r²SCAN gives neutral C_{i} in TiV3O6 (#160) (30-atom cell) a density of states within about 0.4 eV of the Fermi level of 0.281 states/eV per atom, a spin polarisation near the Fermi level of 7.35 % and a net spin moment of the cell of 4.287 μB.

r²SCAN predicts that As_{Ni} in L12 MnNi3 (#221) (1 in 24) has a density of states within about 0.4 eV of the Fermi level of 0.574 states/eV per atom, a spin polarisation near the Fermi level of -28.78 % and a largest spin moment on one atom of 3.655 μB.

OFR2 predicts that a neutral Pd-on-Mg antisite in Mg3Y3PdGa2 (P31m) (27-atom cell) has a density of states within about 0.4 eV of the Fermi level of 0.774 states/eV per atom.

optB88-vdW gives Ba2Pd4ZnIn3 (#21) a density of states within about 0.4 eV of the Fermi level of 0.525 states/eV per atom.

optB88-vdW predicts that Ge substituting for Al (4-fold site) in SrAg2Al2 (Cmme) (1 in 12) has a density of states within about 0.4 eV of the Fermi level of 0.474 states/eV per atom.

HSE12s gives Ir_{Ge} in Ti4Co7Ge6 (#229) (1 in 12) a density of states within about 0.4 eV of the Fermi level of 0.294 states/eV per atom.

r2SCAN+rVV10 gives Co2FeAl (#139) a density of states within about 0.4 eV of the Fermi level of 0.369 states/eV per atom, a spin polarisation near the Fermi level of 2.86 % and a largest spin moment on one atom of 2.941 μB. When CoFe0.5Al0.5 (Pm-3m) is measured, the ordered moment is 2.68 μB (film, 10 nm, for Fe, 300 K, XMCD sum rules).

rev-vdW-DF2 predicts that SbSe (Cm) has a density of states within about 0.4 eV of the Fermi level of 0.171 states/eV per atom.

r²SCAN gives N_{Se} (site 2 of 3) in Y6AsSe5 (#12) (1 in 15) a density of states within about 0.4 eV of the Fermi level of 0.398 states/eV per atom.

LDA predicts that 1T-zirconium(IV) telluride (#164) (remark: doubtful) has a density of states within about 0.4 eV of the Fermi level of 0.323 states/eV per atom.

MVS gives S substituting for Se (site 3 of 3) in ZrMoSe3Te (P3m1) (1 in 12) a density of states within about 0.4 eV of the Fermi level of 0.354 states/eV per atom.

HSE06 predicts that HfRh4Ga3 (#123) has a density of states within about 0.4 eV of the Fermi level of 0.265 states/eV per atom.